First-principles data

- Li8Th3ZrTe12 [P2]: r2SCAN K_0 28 GPa
- triclinic FeLiB₂O₅ [P-1, #2]: r2SCAN+U V/N 9.3 Å3/atom
- rhombohedral Hf₂TeS₃ [R-3m, #166]: HSE06 calculated smallest direct band-gap energy E_g,dir 0.46 eV, bandgap calculated with spin–orbit coupling (SOC) 0.26 eV
- monoclinic Sr₂AgB₂O₆ [C2/m, #12]: r2SCAN ΔE_f -2.50 eV atom⁻¹
- rhombohedral Pa₃TlO₈(0001) surface [R-3m, #166]: r2SCAN+rVV10 surface energy σ 0.17 J m⁻²
- chalcopyrite CdSiSb₂: HSE06 magnetic moment per atom 0.00 μB per atom
- rhombohedral Zr₁₆Ca₃SrC₁₂N₈(01-15) surface [R-3m, #166]: r2SCAN ΔE_ads of undissociated NH₃ at the r²SCAN level -0.78 eV
- monoclinic Al₅Cu₅GeO₁₂ [P2/m, #10]: r2SCAN+U+rVV10 magnetic moment per atom 0.00 μB per atom
- rhombohedral Bi₂SF₄(0001) surface [R-3m, #166], atoms: as cut: r2SCAN+rVV10 semilocal ionisation potential IP = E_vac − E_V 7.70 eV, electron affinity E_ea calculated with a semilocal XC functional 4.95 eV
- LaCuO3 [R-3c]: r2SCAN theoretical density 7.24 g/cm^3, cohesive energy E_c 5.54 eV atom⁻¹
- Cs2KYH6 [P4/mmm], (102) surface: r2SCAN (remark: perhaps lowered by a distortion) surface energy σ 0.20 J m⁻²
- monoclinic gallium tantalate [C2/m, #12]: HSE06 calculated energy gap 5.85 eV; vs lab value: GaTaO4 (P2/c): band gap = 4.61 eV (powder, diffuse reflectance)
- tetragonal GaZn₂CuTe₄ [I-42m, #121]: r2SCAN+rVV10 static permittivity ε_s in the screened Coulomb potential of a point charge 11.5
- monoclinic HfCu₂Ba₂Te₅(10-1) surface [C2/m, #12]: r2SCAN ionization potential 4.76 eV
- orthorhombic BeCdSe₂ [Pna2₁, #33]: r2SCAN theoretical density 5.22 g/cm^3, E_compound − E_competing phases 25 meV/atom, cohesive energy E_c 3.31 eV atom⁻¹
- Heusler Pd2MnAl [Fm-3m], (110) surface: r2SCAN WF 4.56 eV
- alpha-cuprous aluminum tetrachloride: r2SCAN+rVV10 theoretical density 2.75 g/cm^3, E_compound − E_competing phases 7 meV/atom, cohesive energy E_c 3.63 eV atom⁻¹
- orthorhombic CdMg₂S₃(110) surface [Cmc2₁, #36]: r2SCAN ionization potential 6.72 eV
- orthorhombic MnLi₁₄N₅ [Cmcm, #63]: r2SCAN average surface energy of the equilibrium crystal shape 0.62 J m⁻², surface area fraction of the dominant form on the equilibrium crystal shape 49 %, equilibrium crystal shape (ECS) flatness 1.05, degree of elongation of the equilibrium particle shape 1.79, Wulff shape sphericity Ψ 0.86, formation energy of a 5-nanometer particle -0.386 eV atom⁻¹
- triclinic Ta₃Zn₄Sr₈SbO₂₀F₄ [P1, #1]: r2SCAN+rVV10 theoretical density 6.51 g/cm^3, E_compound − E_competing phases 58 meV/atom, cohesive energy E_c 5.71 eV atom⁻¹
- triclinic Ta₃Sb₅O₁₆ [P-1, #2]: r2SCAN V/N 13.5 Å3/atom
- monoclinic Zn₈Hg₇GdPSe₈S₇(010) surface [Cm, #8]: r2SCAN+rVV10 surface energy σ 0.54 J m⁻²
- triclinic Hf₇AsO₁₆ [P1, #1]: HSE06 bandgap calculated with spin–orbit coupling (SOC) 3.43 eV
- monoclinic MoTaSe₂S₂(100) surface [P2/c, #13]: r2SCAN surface energy σ 0.04 J m⁻²